Computed values

RPBE predicts that orthorhombic Cs₂Sb [No. 62] (remark: it relaxed far from the starting structure) has a theoretical band gap of 0.13 eV.
G0W0@PBE predicts that cristobalite-type BPO₄ (r²SCAN-relaxed geometry) has a theoretical band gap of 10.92 eV.
HSE06 predicts that hexagonal Na3Sb [P63/mmc] (on the r2SCAN+rVV10 structure) has a theoretical band gap of 1.04 eV. In the lab, it shows a band gap of 1.1 eV (α).
r2SCAN, corrected for spin-orbit coupling gives orthorhombic K₃SbS₄ [No. 36] a theoretical band gap of 2.70 eV.
GLLB-SC predicts that orthorhombic SiP (using the r2SCAN-rVV10 relaxed structure) has a theoretical band gap of 2.12 eV. In experiments on it, the band gap is 1.71 eV.
B3LYP predicts that matlockite-type BiOI (remark: it relaxed far from the starting structure) has a theoretical band gap of 2.51 eV. Experimentally, it has a band gap of 1.8 eV.
revPBE+D3 gives claudetite (As2O3) [P21/c] a theoretical band gap of 3.81 eV. Experimentally, As2O3 (P21/c) has a band gap of 4.0 eV (monoclinic).
G0W0@r2SCAN, plus r2SCAN's shift by spin-orbit coupling gives rock-salt BaS [Fm-3m] (on the r2SCAN+rVV10 structure) a theoretical band gap of 3.83 eV. Measurements on BaS (Fm-3m) find a band gap of 3.78 eV (rock salt, indirect).